| compound | space group | case | method | CBM depth below vacuum [eV] | experimental value |
|---|---|---|---|---|---|
| chalcopyrite ZnSnAs2 | - | (110)-oriented surface, 8.3 Å thick film | HSE06 | 4.2 | - |
| α-GeSe | Pnma, No. 62 | sheet, 2 layers thick | LDA | 3.9 | GeSe (Pnma): electron affinity 4.27 eV (ionisation energy less the band gap) |
| GaN | - | (10-10)-oriented surface, 8.4 Å thick film | HSE06@PBE | 3.9 | electron affinity 4.06 eV ((10-10) face, scanning tunnelling spectroscopy in vacuum) |
| ordered Ge0.25Si0.75 | P2/m, No. 10 | (001)-oriented surface, H-terminated 20.1 Å slab | revPBE | 3.7 | - |
| CdZn2S3 | I-4m2, No. 119 | (100)-oriented surface, 3.9 Å thick film | HSE06@PBE | 3.3 | - |
| Mg2Si | - | (110) film, about 11 Å thick | SCAN | 3.6 | - |
| InGa2PAs2 | P3m1, No. 156 | (11-20)-oriented surface, 8.1 Å thick film | HSE06 | 3.7 | - |
| 2H-GaS | - | sheet, 1 ML | r2SCAN+D4 | 3.7 | - |
| CdSe | - | (10-10) film, thickness of about 15 Å, with substitution of the outermost Se by S | RPBE | 4.5 | - |
| CaMgSi | Pnma | (001) surface, 8.2 Å film | PBEsol | 2.5 | - |
| Ag2Se | Cmcm, No. 63 | (010)-oriented surface, 15.5 Å thick film | PBEsol | 4.5 | - |
| ZnSiO3 | C2/m, No. 12 | (100)-oriented surface, 11.8 Å thick film | PBEsol+D3(BJ) | 4.9 | - |